DFT results

## Ag5Si [No. 38]
HSE12 results
computed band gap: 0.00 eV

## Sc2B2O4SeS [No. 8]
AK13 results
computed band gap: 2.52 eV

## AgIn2 [Fm-3m]
DFT (LDA) results
computed band gap: 0.00 eV
experiment: AgIn2 (C16, I4/mcm): band gap 0 eV (a metal, no gap)

## AgAlO2 [P63/mmc]
hybrid DFT (HSE06) results
computed band gap: 2.88 eV
experiment: AgAlO2 (Pna21): band gap 2.95 eV (powder)

## Mg2SiO4 [No. 227], -2.4% biaxial strain in the (001) plane
hybrid DFT (HSE06) results
computed band gap: 7.28 eV
experiment: unstrained Mg2SiO4 (forsterite, Pnma): optical gap 7.5 eV (single crystal, onset of absorption, possibly excitonic, band gap may be higher, optical transmission)

## wolframite-type InVO4, +1.5% biaxial strain in the (100) plane, other dimensions held
optB86b-vdW results
computed band gap: 1.56 eV

## AlPSiS [No. 156], on the lattice of AlAsSiS
TASK results
computed band gap: 1.80 eV

## Li5AuCu4 [No. 65]
HISS results
computed band gap: 0.00 eV

## PO2 [No. 204]
rVV10 results
computed band gap: 3.30 eV

## Cu2Se [No. 96]
r²SCAN50 results
computed band gap: 3.64 eV
experiment: Cu2Se (phase not stated): band gap 1.4 eV (300 K, indirect)

## Zr2VMoGa2 [P-4m2]
hybrid DFT (HSE06) results
computed band gap: 0.00 eV

## CaY4Se7 [No. 8]
hybrid DFT (HSE06) results
computed band gap: 1.47 eV

## YHfNi4Ga2 [No. 187]
hybrid DFT (HSE06) results
computed band gap: 0.00 eV

## Cd3HgSTe3 [No. 6]
r²SCANh results
computed band gap: 1.02 eV

## TaW2VP4 [No. 5]
DFT-PBEsol results
computed band gap: 0.00 eV

## Ti3InN [No. 221], +1% biaxial strain in the (001) plane
r²SCAN+D3(BJ)-ATM+SOC results
computed band gap: 0.00 eV